SmVO3 (Pm-3m): theory against experiment

### Volume
| source | value | notes |
|---|---|---|
| DFT-PBEsol | 10.97 Å³/atom | calculated |
| PET-OMat-S (machine-learned potential) | 12.01 Å³/atom | calculated |
| measured | 11.77 Å³/atom | diffraction |

### Lattice constant a
| source | value | notes |
|---|---|---|
| DFT-PBEsol | 3.799 Å | calculated |
| measured | 3.89 Å | diffraction |